WC gives rhombohedral Br₆GeK₂Sn (No. 146) (on the lattice of Ag2SnGeBr6) a computed smallest direct gap of 0.239 eV.
r²SCAN predicts that Al4AsSb3 (I-42m) has a computed smallest direct gap of 1.430 eV.
HSE12 predicts that ThOsH6 (R-3m) (+3% biaxial strain in the (10-10) plane, other dimensions held) has a computed smallest direct gap of 4.027 eV.
revPBE0+SOC gives BaCaAg2As2 (P-3m1) (+2% biaxial strain in the (11-20) plane, other dimensions held) a computed smallest direct gap of 0.869 eV, an energy relative to the unstrained cell of 6.988 meV/atom and a mean in-plane stress, positive in tension of 2.182 GPa.
r2SCANh predicts that tetragonal AgBHg₂S₄ (No. 82) (on the lattice of AgHg2BSe4) has a computed smallest direct gap of 0.760 eV.
PBEsol predicts that orthorhombic Mg₂N₃P (No. 36) has a computed smallest direct gap of 4.328 eV.
HSE06+D3 predicts that rhombohedral BrClILa (No. 160) has a computed smallest direct gap of 3.962 eV.
LDA predicts that hexagonal AsCsZn (No. 194) has a computed smallest direct gap of 0.383 eV.
DD-r2SCANH predicts that tetragonal MgTe₂Zn (No. 115) (+1.2% uniaxial strain along [001]) has a computed smallest direct gap of 2.833 eV.
evGW@r2SCAN gives Na2PbGeCl6 (R3) a computed smallest direct gap of 6.541 eV.
mBJ gives trigonal C₄HfSn₂Ti (No. 156) (-3% biaxial strain in the (11-20) plane) a computed smallest direct gap of 1.883 eV.
optB88-vdW gives monoclinic HfPtRuSb₂Ti (No. 9) (+0.8% uniaxial strain along [010]) a computed smallest direct gap of 0.989 eV.
PBEsol predicts that tetragonal Ga₂N₄SnZn (No. 82) has a computed smallest direct gap of 0.724 eV.
LDA (VWN) predicts that trigonal Al₂Cd₂S₂Se₃ (No. 164) (on the lattice of Mg2Al2S2Se3) has a computed smallest direct gap of 0.719 eV.
Measurements on In2O3 (bixbyite, Ia-3) at ambient pressure find a band gap of 2.9 eV. r²SCAN predicts that hexagonal In₂O₃ (No. 194) (at 2 GPa) has a computed smallest direct gap of 1.737 eV.
PBE0 predicts that In3GaAlN5 (Cm) has a computed smallest direct gap of 2.167 eV.
In the lab, unstrained LiO3Ta (R3c) shows a smallest direct gap of 4.9 eV (298 K). optB88-vdW predicts that LiNbO3-type LiO₃Ta (+3% uniaxial strain along [0001], other dimensions held) has a computed smallest direct gap of 3.896 eV.
HSE06 gives monoclinic In₂SSe₂ (No. 8) a computed smallest direct gap of 1.236 eV.
HSE06 gives orthorhombic Cl₄CsKPd (No. 47) (-1.5% biaxial strain in the (001) plane) a computed smallest direct gap of 3.215 eV.
r²SCAN predicts that monoclinic BiO₂Rb (No. 15) has a computed smallest direct gap of 2.437 eV.
HSE12s gives hexagonal CuS₇SnY₃ (No. 173) a computed smallest direct gap of 2.645 eV.
WC gives monoclinic Ag₂Bi₂K₃Rb (No. 6) a computed smallest direct gap of 0.864 eV.
evGW@r2SCAN gives monoclinic Al₃InP₂Sb₂ (No. 8) (-2% biaxial strain in the (001) plane) a computed smallest direct gap of 1.874 eV.
HSE06 predicts that Ruddlesden–Popper O₁₀Sr₄Ti₃ (+0.8% biaxial strain in the (110) plane) has a computed smallest direct gap of 3.631 eV.
HSE06 predicts that rhombohedral F₃LiSn (No. 160) has a computed smallest direct gap of 5.139 eV.
HSE06 predicts that trigonal Ca₂F₆Mg (No. 162) (-3% uniaxial strain along [0001]) has a computed smallest direct gap of 8.965 eV.
PBE0-1/3 predicts that irarsite (AsIrS) (No. 198) has a computed smallest direct gap of 4.308 eV.
r²SCAN predicts that monoclinic CsF₆Ge₂K (No. 6) has a computed smallest direct gap of 4.029 eV.
r²SCAN predicts that cubic CsLiO₄S (No. 216) has a computed smallest direct gap of 6.031 eV.
HISS+SOC predicts that Ba2SSe (R-3m) (on the lattice of Pb2SSe) has a computed smallest direct gap of 2.474 eV.
In the lab, MoTe2 (P63/mmc) shows a smallest direct gap of 1.03 eV (room-temperature photoluminescence). HSE06 gives hexagonal MoTe₂ (No. 186) a computed smallest direct gap of 1.503 eV.
r²SCAN gives rhombohedral Cl₆Rb₃Y (No. 148) a computed smallest direct gap of 5.911 eV.